delta3-MoN was studied in HSE12s+SOC, where its average DOS within approximately ±0.4 eV of the Fermi level equals 0.269 states/eV per atom.
MgZnSSe [R3m] was studied in vdW-DF-cx (remark: doubtful: it includes the strain energy of another functional's geometry), where its enthalpy of formation equals -1.05 eV per atom.
Within SevenNet-l3i5 (machine-learned potential), ScMn2P2 [I4/mmm] (remark: doubtful: it relaxed to a cell whose proportions differ from the given one's by over 8%) is found to have a cell volume per atom of 13.7 Å^3/atom.
tetragonal BaPbO$_2$ [P4/mmm] was studied in r2SCAN+rVV10, where its directional harmonic mean hole mass ⟨1/m$_h$*⟩⁻¹ equals 0.194 m_e.
monoclinic C$_4$H$_4$N$_8$O$_2$ [P2$_1$/c] (pressurized to 1.5 GPa) was studied in r2SCAN+D4, where its cell volume per atom equals 9.2 Å^3/atom. Experiment gives C4H4N8O2 (P21/c) at ambient pressure a volume of 10.03 Å³/atom (153 K, diffraction).
Within v2-sregTM, monoclinic ZrTeSe$_4$ [C2/m] (ε$_{biax}$ = +3% in the (100) plane) is found to have an electron band mass of 0.15 m_e.
Within DFT (r2SCAN), trigonal Ba$_3$Y$_2$MoO$_9$ [P$\bar{3}$m1] is found to have an enthalpy of formation of -3.24 eV per atom.
Within GW (G₀W₀@HSE06), tetragonal LaYIn$_2$O$_6$ [P4/mmm] is found to have a calculated minimum direct energy gap of 4.516 eV.
Within MACE-MPA-0 (machine-learned potential), tetragonal MgWCo$_4$Ga$_2$ [P4/mmm] is found to have an enthalpy of formation of -0.14 eV per atom.
Within TM, cubic U$_3$ReO$_{12}$ [Im$\bar{3}$m] is found to have a net spin moment of 0.06 Bohr magnetons per atom.
trigonal Lu$_3$TiSn$_2$N$_2$ [P3m1] was studied in rev-vdW-DF2, where its average DOS within approximately ±0.2 eV of the Fermi level equals 0.428 states/eV per atom.
Within hybrid DFT (HSE06), trigonal LaZrPt$_2$Ge$_2$ [P$\bar{3}$m1] (in the LaZrNi$_2$Ge$_2$ lattice) is found to have an average DOS within approximately ±0.2 eV of the Fermi level of 0.304 states/eV per atom.
cubic Ca$_4$Ga$_6$O$_{12}$S [I$\bar{4}$3m] was studied in DFT (r2SCAN), where its median energy of optical transitions equals 9.291 eV.
orthorhombic TbPtC$_2$ [Amm2] (+2% uniaxial strain parallel to [100]) was studied in DFT (r2SCAN) (remark: doubtful: the cells may be in different spin or electronic states, so their differences needn't come from the stated change), where its average DOS within approximately ±0.2 eV of the Fermi level equals 0.814 states/eV per atom, its mean Fermi velocity ⟨v$_F$⟩ equals 1.399 10⁵ m/s, its spin polarization ratio near the Fermi energy equals -75.00 % and its max. atomic spin moment m$_s$ equals 5.714 Bohr magnetons.
Within DFT (PBEsol), orthorhombic CoGe$_2$ [Cmce] (ε$_{biax}$ = +3% in the (100) plane) is found to have a cell volume per atom of 14.5 Å^3/atom.
AgAl2AsSe2 [I-4m2] was studied in MS0, where its cell volume per atom equals 24.1 Å^3/atom.